DFT results

monoclinic AgS₂Y (No. 5), same cell size and shape as ScAgS₂
functional: r2SCAN
theoretical direct band gap: 1.897 eV

trigonal CSiSn (No. 164), uniaxial [11̄00] strain of +1.5%
functional: PBEsol
remark: without LO-TO splitting
top zone-centre optical mode: 829 1/cm

cubic Ba₃F₈Ra (No. 221)
functional: PBEsol
harmonic mean of the directional hole effective masses: 2.854 m₀
polycrystalline shear modulus in the Voigt-Reuss-Hill approximation: 25.00 GPa
isotropic Young's modulus in the Voigt–Reuss–Hill (VRH) scheme: 65.88 GPa
max. Γ phonon freq. (computed cell): 316.9 1/cm
alloy formation enthalpy from the Fm3̄m parent compounds RaF₂ and BaF₂: 2.431 meV/atom
Poisson's ratio (Hill): 0.318

r-boron nitride, under an applied pressure of 1.5 GPa
functional: r2SCAN+rVV10
minimum optical phonon frequency ω_min at the Γ point (imaginary modes negative): 754.2 1/cm
directionally averaged lattice thermal conductivity κL at 300 K: 298.2 W m⁻¹ K⁻¹
in-plane (⊥ c) lattice thermal conductivity at 300 K: 439.9 W m⁻¹ K⁻¹
directionally averaged lattice thermal conductivity at 300 K without isotope scattering: 362.2 W m⁻¹ K⁻¹
experimental value: BN (cubic, F-43m) at ambient pressure: thermal conductivity = 740 W/(m K) (296 K); BN (hexagonal, P63/mmc) at ambient pressure: thermal conductivity = 390 W/(m K) (in the basal plane, 298 K, bulk)

rhombohedral AlN₇Sc₆ (No. 148)
functional: WC
remark: doubtful: the gap is so narrow that the bands may be crossed or inverted
theoretical bandgap: 0.13 eV

orthorhombic AsPSiSr (No. 24)
functional: AFQMC
cohesive energy of the solid: 3.966 eV/atom

rhombohedral AsAuSi (No. 160)
functional: PET-OMAD-S (machine-learned potential)
single-crystal elastic constant C44: 20.09 GPa
Poisson's ratio (Hill): 0.284

monoclinic Al₄S₃Se₃ (No. 8), uniaxial [001] strain of -0.5%
functional: revPBE0
theoretical direct band gap: 3.204 eV

monoclinic scandium vanadate (No. 13)
functional: r2SCAN
theoretical direct band gap: 2.364 eV
experimental value: ScVO4 (I41/amd): optical gap = 3.49 eV (77 K, lowest band of the luminescence excitation spectrum)

β-magnesium silver antimonide, +1.5% equibiaxial strain in (100)
functional: CHGNet 0.3.0 (machine-learned potential)
E_strain: 1.310 meV/atom
mean in-plane stress (negative in compression): 0.600 GPa

CsHg2InSe4 (I222)
functional: r2SCAN
cell parameter a: 6.902 angstrom
lattice parameter b: 8.570 angstrom
c-axis lattice parameter: 9.400 angstrom
crystallographic density Dx: 5.763 g/cm3
nearest-neighbor distance averaged over all atoms: 2.649 angstrom

orthorhombic AsGaInSb (No. 25)
functional: r2SCAN+SOC
remark: doubtful: it includes the strain energy of another functional's geometry
ΔEf: -0.28 eV/atom